DFT results

BiSbTe2 [P3m1], +2.4% biaxial strain in the (0001) plane, other dimensions held by DFT-LDA => calculated electronic band gap 0.0 eV
trigonal HfSSe [P3m1, no. 156] by PBE+D3(BJ) => calculated electronic band gap 0.5 eV
Cs2AuMnCl6 [P-3m1] by GGA-PBE => calculated electronic band gap 0.0 eV
trigonal gallium aluminum nitride GaAlN₂ [P3m1, no. 156], biaxial ε∥ = +0.75%, (0001) plane by PW91 => calculated electronic band gap 2.6 eV
tetragonal SiS₂ [I-42d, no. 122] by r2SCAN meta-GGA => calculated electronic band gap 3.3 eV
cubic barium tantalum oxide BaTaO₃ [Pm-3m, no. 221], biaxial ε∥ = +1.5%, (111) plane by PW91 => calculated electronic band gap 0.0 eV
Mg4SnGeSi2N8 [P1] by HSE06+D3(BJ) => calculated electronic band gap 4.1 eV
orthorhombic GeO₂ [Pccn, no. 56] by RPBE => calculated electronic band gap 3.4 eV; vs experiment: GeO2 (rutile, P42/mnm): band gap = 4.68 eV (10 K, optical absorption)
Sr3MgNb2O9 [P-3m1], on the lattice of Ba3MgNb2O9 by revPBE => calculated electronic band gap 2.7 eV
HfZrGe2O8 [I-4m2] by HSE06@PBE => calculated electronic band gap 6.2 eV
orthorhombic SiGe [Pmm2, no. 25], biaxial ε∥ = -1.5%, (001) plane by DFT-LDA (remark: doubtful: the gap is so narrow that the bands may be crossed or inverted) => calculated electronic band gap 0.1 eV; vs experiment: Si0.5Ge0.5 (alloy, amorphous): optical gap = 1.45 eV (film, hydrogenated a-Si,Ge:H, about 50 at.% Ge, glow discharge, Tauc plot)
monoclinic hafnium tungsten titanium silicide HfW₂TiSi₄ [Pm, no. 6], biaxial ε∥ = +1%, (001) plane by r2SCAN meta-GGA => calculated electronic band gap 0.0 eV
trigonal Sn₄Ge₂Se₃Te₃ [P3m1, no. 156] by HSEsol (remark: doubtful: the gap is so narrow that the bands may be crossed or inverted) => calculated electronic band gap 0.1 eV
hafnium vanadium sulfide HfVS₄, isolated sheet, biaxially strained in plane by +2% by GGA-PBE => calculated electronic band gap 0.0 eV
Li5SbO5 [C2/m], -1.5% uniaxial strain along [001] by GGA-PBEsol => calculated electronic band gap 3.1 eV
tetragonal WO₂Se [P4/mmm, no. 123], cell parameters taken from WO₂S by GGA-PBE => calculated electronic band gap 0.0 eV
orthorhombic Al₂SeS [Pmn2₁, no. 31], uniaxial strain ∥ [100]: +0.8% by GGA-PBE => calculated electronic band gap 1.8 eV
tetragonal Tl₂In₂IClBr₂ [P4mm, no. 99] by HSE06@PBE => calculated electronic band gap 2.1 eV
monoclinic gallium indium oxide GaIn₃O₆ [Cm, no. 8] by GGA-PBE => calculated electronic band gap 1.0 eV
IrNi5Cu2Al8 [Cmmm], +2.4% uniaxial strain along [100], other dimensions held by GGA-PBE => calculated electronic band gap 0.0 eV
monoclinic Pt₃NiGeSi₃ [Pm, no. 6], at a pressure of 5 GPa by GGA-PBEsol => calculated electronic band gap 0.0 eV
GeSiO4 [P63mc], at 5 GPa by HSE06@PBE => calculated electronic band gap 6.3 eV
tetragonal perovskite KNbO₃ by GW (G0W0 from PBE) => calculated electronic band gap 2.7 eV
monoclinic AgPO₂H₂ [C2/m, no. 12] by HSE06@PBE => calculated electronic band gap 3.7 eV
Sn2Ge5Se7 [C2/m], -2% uniaxial strain along [001] by GGA-PBEsol => calculated electronic band gap 0.0 eV
cubic perovskite BaZrO₃, uniaxial strain ∥ [111]: +2% by GW (G0W0 from PBE) => calculated electronic band gap 4.6 eV; vs experiment: unstrained BaZrO3 (cubic perovskite, Pm-3m): band gap = 5.3 eV
cubic intermetallic Mo₆PtAl [Pm-3, no. 200], uniaxial strain ∥ [111]: +0.75% by GGA-PBEsol => calculated electronic band gap 0.0 eV
CaF2-type PtAl₂ by rSCAN => calculated electronic band gap 0.0 eV; vs experiment: band gap = 0 eV (a metal, no gap)
hexagonal rubidium lithium sulfide RbLiS [P6₃/mmc, no. 194] by r2SCANh => calculated electronic band gap 3.7 eV
monoclinic tin magnesium oxide SnMgO₂ [Cm, no. 8] by PBE0@PBE => calculated electronic band gap 2.8 eV
orthorhombic lead zirconium oxide PbZrO₃ [Amm2, no. 38] by HSE06@PBE => calculated electronic band gap 3.7 eV
orthorhombic Al₂B₂N₃As [Pmm2, no. 25] by HSE06@PBE => calculated electronic band gap 1.9 eV